Computed values

| formula | space group | case | method | remark | cell volume per atom [A^3/atom] | experiment |
|---|---|---|---|---|---|---|
| Au<sub>6</sub>In<sub>5</sub>Bi | R32 | +1.5% uniaxial deformation along [1-100] | HSE12 | - | 23.0 | - |
| Ga<sub>5</sub>Al<sub>2</sub>As<sub>5</sub>Sb<sub>2</sub> | R3m | - | PBEsol | - | 24.5 | - |
| In<sub>4</sub>CuO<sub>7</sub> | C2/m | - | PBEsol | - | 13.6 | - |
| CsCl-type NiHf | - | - | PBEsol | - | 15.4 | - |
| LiY<sub>2</sub>OsO<sub>6</sub> | P2<sub>1</sub>/c | - | SevenNet-0 (machine-learned potential) | - | 11.7 | - |
| SrPt<sub>4</sub>As<sub>6</sub> | C2/c | - | PBEsol | - | 19.5 | - |
| Ag2Ni | P-3m1 | - | PBEsol | - | 14.6 | - |
| Hg<sub>2</sub>MgTe<sub>3</sub> | P-3m1 | - | r2SCAN | - | 27.9 | - |
| hexagonal Co2Ge | P63/mmc | - | r2SCAN | - | 11.2 | - |
| YSc2AlC | P4/mmm | - | PBEsol | - | 19.4 | - |
| C<sub>3</sub>H<sub>6</sub>CrN<sub>2</sub>O<sub>6</sub> | P2<sub>1</sub>/m | P = 0.5 GPa | rVV10 | - | 9.9 | - |
| Ta<sub>6</sub>AlGaP | P-6 | - | PBEsol | - | 16.3 | - |
| Zn4SeSTe2 | Aem2 | - | Stillinger-Weber (force field) | - | 24.8 | - |
| U2Co3Si | P63/mmc | +3.6% biaxial strain in the (0001) plane | PBEsol | - | 14.2 | - |
| ZrMn<sub>2</sub>Zn<sub>3</sub> | P4/mmm | -1% biaxial strain parallel to (001) | PET-OMat-S (machine-learned potential) | - | 15.3 | - |
| C<sub>28</sub>H<sub>30</sub>O<sub>2</sub>S<sub>2</sub> | P-1 | P = 3 GPa | HSE06+D3(BJ) | doubtful: the cell isn't fully relaxed | 8.0 | C28H30O2S2 (P-1) at ambient pressure: volume = 9.95 Å³/atom (293 K, diffraction) |
| Mo<sub>3</sub>Te<sub>4</sub> | R-3 | +2% uniaxial deformation along [0001] | r²SCAN+D3(BJ)-ATM | - | 25.8 | unstrained Mo3Te4 (R-3): volume = 24.94 Å³/atom (293 K, diffraction) |
| Mo<sub>4</sub>WAl | C2/m | -1% biaxial strain parallel to (001) | HSE06 | - | 15.2 | - |
| Au<sub>4</sub>CuIn<sub>5</sub> | P3m1 | - | r2SCAN | - | 22.7 | - |
| LaAg<sub>2</sub>Sn<sub>2</sub> | I4/mmm | - | SG4 | - | 23.8 | - |
| MoPtAl | Cmmm | - | HISS+SOC | doubtful: it relaxed to a cell whose proportions differ from the given one's by over 8% | 14.9 | - |
| FeAlO4 | P21/c | - | MACE-MPA-0 (machine-learned potential) | not the ground state | 9.7 | - |
| BaPbTi2O6 | Amm2 | - | SevenNet-l3i5 (machine-learned potential) | doubtful: it relaxed to a cell whose proportions differ from the given one's by over 8% | 14.1 | - |
| ScPd6Te | P4/mmm | - | optB88-vdW | - | 16.8 | - |